DFT results

At the vdW-DF-C09 level, Cu3Au-type Pt$_{3}$Sn ((111) biaxial strain, ε = -0.5%) (remark: without LO-TO splitting) shows a top zone-centre optical mode of 184 1/cm.
At the HSE level, YScCu$_{2}$Te$_{4}$ in P2/m shows a calculated band gap E$_{g}$ of 0.94 eV.
According to PET-OMat-S (machine-learned potential), InGa$_{3}$AlSb$_{5}$ in R3m has an elastic stiffness coefficient c$_{44}$ of 22.48 GPa, a VRH Poisson's ratio of 0.250, a Vickers hardness H$_{V}$ from an empirical formula of 3.757 GPa, a longitudinal sound speed in the polycrystalline material of 3.831 km s⁻¹, a shear sound speed (polycrystalline) of 2.212 km s⁻¹ and a Debye temperature (elastic) of 231.9 K.
At the r²SCAN level, GeSi$_{10}$C in P3m1 ((0001)-plane biaxial strain: -3%, cell clamped out of plane) shows an average nearest-neighbor distance ⟨d$_{NN}$⟩ of 2.205 angstrom, a shortest C–neighbor distance in the first coordination shell of 1.902 angstrom and a maximum first-shell bond length around carbon of 1.902 angstrom.
According to GGA-PBEsol, Rb$_{2}$PoBr$_{6}$ in I4/m has a lowest q = 0 optical phonon frequency ν$_{opt}$ (minus sign if imaginary) of 19.16 1/cm, a mean high-frequency relative permittivity of 3.987, an orientationally averaged refractive index in the long-wavelength limit of 1.997 and a n$_{e}$ − n$_{o}$ of -0.020.
According to HISS+SOC, Pb$_{3}$GeO$_{8}$ in R$\bar{3}$ (fixed Sn$_{3}$GeO$_{8}$ cell) has a calculated band gap E$_{g}$ of 2.31 eV.
At the RPA@r²SCAN level, SrNiP in P$\bar{6}$m2 shows an E$_{form}$ of -0.89 eV/atom.
At the HSE level, In5P2Sb3 in R3m shows a calculated band gap E$_{g}$ of 0.00 eV.
According to HSE, Mg2Cd3Te5 in I-4m2 has a calculated min. direct gap of 2.146 eV. As measured, Cd0.6Mg0.4Te (alloy, F-43m) has a band gap of 2.35 eV (film, 5 K).
According to GGA-PBEsol, TlPd$_{5}$As in P4/mmm has a lowest q = 0 optical phonon frequency ν$_{opt}$ (minus sign if imaginary) of 83.76 1/cm.
According to GW (G0W0 from r²SCAN), KBeSb in P-6m2 has a calculated band gap E$_{g}$ of 1.64 eV.
At the r²SCAN level, Sr$_{2}$SbBr in R$\bar{3}$m (remark: doubtful) shows a CBM effective mass of 0.30 m_0.